DFT results

crystal, symmetry, case, experiment, theory, remark, result
Ga3AgAs2Se2, "P-4m2, #115", +1.2% (110) biaxial strain, -, CAM-B3LYP, -, computed minimum direct energy gap 3.150 eV; strain energy Es 2.067 meV per atom; average in-plane stress (σxx + σyy)/2 (tensile > 0) 1.131 GPa
ordered Fr2Se0.5S2.5, "Cm, #8", -, -, DD-RSH-CAM, -, computed minimum direct energy gap 3.374 eV
zinc-blende MgSe, F-43m, +2% biaxial strain in the (110) plane, "unstrained MgSe (zinc blende, F-43m): band gap = 4.05 eV (300 K)", DD-r²SCANH, -, computed minimum direct energy gap 4.204 eV
Sr2SiGeO6, P21, -, -, GW (G0W0 from r²SCAN), -, computed minimum direct energy gap 6.902 eV
ordered Sr0.5Ca0.5O, "R-3m, #166", -4.5% (11-20) biaxial strain, -, mTASK, -, computed minimum direct energy gap 5.478 eV
2H-molybdenum(IV) telluride, -, -0.5% [11-20] uniaxial strain, unstrained MoTe2 (P63/mmc): smallest direct gap = 1.03 eV (room-temperature photoluminescence), rev-vdW-DF2, -, computed minimum direct energy gap 1.012 eV
ordered Mg0.25Zn0.75O, "P-4m2, #115", +2% (001) biaxial strain, "Mg0.25Zn0.75O (alloy, P63mc): band gap = 3.83 eV (film, optical absorption)", TPSS, -, computed minimum direct energy gap 1.219 eV
Zn3BeTe4, "R3m, #160", -, -, HSE06, -, computed minimum direct energy gap 2.547 eV
krypton (Kr), "Pm-3n, #223", external pressure of 6 GPa, Kr (Fm-3m) at ambient pressure: band gap = 11.6 eV (exciton series limit in absorption and reflection), ωB97X, -, computed minimum direct energy gap 13.15 eV
BeCuAgGeS4, I-4, on the lattice of BeCuAgGeSe4, -, r²SCAN, -, computed minimum direct energy gap 0.387 eV
GaBNP, "P3m1, #156", -1.2% (0001) biaxial strain, -, PBEsol, -, computed minimum direct energy gap 0.462 eV
CuAs3O8, "C2/m, #12", -, -, HSE06, doubtful: it relaxed to a cell whose proportions differ from the given one's by over 8%, computed minimum direct energy gap 1.658 eV; harmonic mean of the directional hole effective masses 7.872 m_e
SnCdLi2Se4, "I-42m, #121", -, "SnCdLi2Se4 (Pna21): band gap = 2.2 eV (powder, diffuse reflectance)", HSE06, -, computed minimum direct energy gap 2.195 eV
NiYLiSi, "F-43m, #216", -, -, r²SCAN50, -, computed minimum direct energy gap 3.248 eV
rhombohedral diantimony tritelluride, "R-3m, #166", +1.6% [1-100] uniaxial strain, -, LDA, doubtful: the gap is so narrow that the bands may be crossed or inverted, computed minimum direct energy gap 0.020 eV
Ba2Nb2O7, C2/m, +1.5% uniaxial strain along [010], -, evGW0@r²SCAN, -, computed minimum direct energy gap 5.989 eV
GaVO4, Cmcm, -, -, r²SCAN0, -, computed minimum direct energy gap 5.843 eV
WYBaNaO6, "F-43m, #216", -, -, BLYP, -, computed minimum direct energy gap 2.358 eV
SnGeSi8, R3m, -, -, r²SCAN+SOC, doubtful: the gap is so narrow that the bands may be crossed or inverted, computed minimum direct energy gap 0.609 eV
Cu2TeBr6, R-3, "+2.4% uniaxial strain along [1-100], other dimensions held", -, HSE06+D3, -, computed minimum direct energy gap 2.573 eV; strain energy Es 1.793 meV per atom; tension-positive uniaxial stress 0.624 GPa
GaAlIn4P2As4, "Cm, #8", +0.75% (001) biaxial strain, -, r²SCAN, -, computed minimum direct energy gap 0.525 eV
GaAlSe5, "I-4, #82", external pressure of 1.5 GPa, -, r²SCAN+D3(BJ)-ATM, -, computed minimum direct energy gap 2.103 eV
SrAlGaSe4, Ama2, -, -, SOGGA11, -, computed minimum direct energy gap 3.030 eV
Rb2SeCl4IBr, "I4mm, #107", "(110)-plane biaxial strain: +2.4%, cell clamped out of plane", -, SCAN+rVV10, -, computed minimum direct energy gap 2.271 eV
barium aluminum niobate (Ba2AlNbO6), "Fm-3m, #225", -, -, PBEsol, -, computed minimum direct energy gap 3.090 eV
In2YKBr6, "R3, #146", -, -, HSE06, -, computed minimum direct energy gap 4.346 eV; harmonic mean of the directional hole effective masses 1.715 m_e; Hill-averaged shear modulus GH 3.24 GPa; polycrystalline Young's modulus (Hill) 8.89 GPa; C11 18.78 GPa; C12 14.00 GPa
BaCsSbBr6, "P312, #149", -, -, DSH, -, computed minimum direct energy gap 5.343 eV
ZnBaOSe, "P6_3mc, #186", fixed BaZnOS cell, -, SCAN+rVV10, -, computed minimum direct energy gap 2.771 eV
ThMgLi2Te4, "P2/m, #10", -, -, r²SCAN, -, computed minimum direct energy gap 1.412 eV
Ge3Si5, R3m, -, -, HSE06, -, computed minimum direct energy gap 1.458 eV
AgInGeO4, I-4, -, -, evGW0@r²SCAN, -, computed minimum direct energy gap 2.959 eV
plumbous chloride (PbCl2), "P2_1/m, #11", +1.5% (100) biaxial strain, "unstrained PbCl2 (orthorhombic, Pnma): band gap = 4.88 eV (298 K)", DSH, -, computed minimum direct energy gap 5.724 eV